First-principles data

crystal; space group; theory; result; observed
V2Fe4GeSi; Pmmm; r2SCAN; volume 12.2 Å³/atom; -
Sc3C4; P4/mmm; r2SCAN; bulk modulus 142 GPa; Sc3C4 (P4/mnc): bulk modulus = 144 GPa